DFT results

In the lab, NbNO (P21/c) shows a band gap of 2.1 eV (film). Within HSE06@PBE, the (010) surface of baddeleyite-type NbNO [P21/c] (7.5 Å film) is found to have a calculated band gap Eg of 1.91 eV.

Within DFT (LDA), the Al3Ga2P3As2(100) surface [Imm2] (4.0 Å thick layer) is found to have a calculated band gap Eg of 2.01 eV.

In experiments on bulk SnSe (α, Pnma), the band gap is 0.86 eV. Within SCAN, the rock salt SnSe(110) surface (10.5 Å thick layer) is found to have a calculated band gap Eg of 0.00 eV.

Within B3LYP, Mg2Hg2SeTe3 [Pm] is found to have a calculated band gap Eg of 1.13 eV.

In the lab, ZnSe (F-43m) shows a band gap of 2.7 eV (bulk). ZnSe was studied in DFT-HSE06, where its calculated band gap Eg equals 2.71 eV.

Measurements on bulk HfCs2Cl6 (Fm-3m) find an optical gap of 5.6 eV (powder, photoluminescence excitation maximum of the intrinsic 375 nm emission). the HfCs2Cl6(111) surface [Fm-3m] (11.9 Å thick layer) was studied in DFT-PBEsol, where its calculated band gap Eg equals 4.18 eV.

Within HSE06@PBE, a (110) film of Si2N2O (about 14 Å thick) is found to have a calculated band gap Eg of 5.28 eV.

Within DFT-PBE, the (110) surface of Ru2Pt2NiAl5 [P4mm] (6.5 Å film) is found to have a calculated band gap Eg of 0.00 eV.

AlIn5WO12 [P1] was studied in DFT-r2SCAN, where its calculated band gap Eg equals 2.91 eV.

TiZr2HfO8 [P-1] was studied in PBE0, where its calculated band gap Eg equals 4.89 eV.

Experiment gives GeBi2Te4 (R-3m) a band gap of 0.2 eV. Within SCAN, GeBi2Te4 [R-3m] is found to have a calculated band gap Eg of 0.51 eV.

Within DFT-PBE, the (110) surface of Heusler Ni2MnSn [Fm-3m] (6.3 Å film) is found to have a calculated band gap Eg of 0.00 eV.